Bulk modulus: calculated and measured

scheelite-type SrMoO4. Measurements give 73 GPa (from elastic constants compiled in Landolt-Börnstein). Calculations give 72.04 GPa with PBEsol, 84.57 GPa with LDA, 62.91 GPa with PET-OMat-S (machine-learned potential), 73 GPa with r2SCAN and 73 GPa with r2SCAN+U.

NiAs-type FeS (P63/mmc). Measurements give 54.3 GPa (FeS V (NiAs-type), 1000 K, high-pressure possibly low-spin form, extrapolated to zero pressure, K' fixed at 4, in situ X-ray diffraction). Calculations give 104 GPa with r2SCAN+rVV10.

cubic BaTiO3 (Pm-3m). In the lab it is 200 GPa (cubic perovskite). Calculations give 162.9 GPa with PBE, 186 GPa with HSE06, 180.9 GPa with r2SCAN, 194.7 GPa with LDA and 179.7 GPa with PBEsol.

hcp CrH. In the lab it is 248 GPa (298 K, DAC XRD compression). Calculations give 271 GPa with PBEsol, 239 GPa with revPBE, 270 GPa with OFR2, 274 GPa with revPBE+D3 and 83.4 GPa with r2SCAN.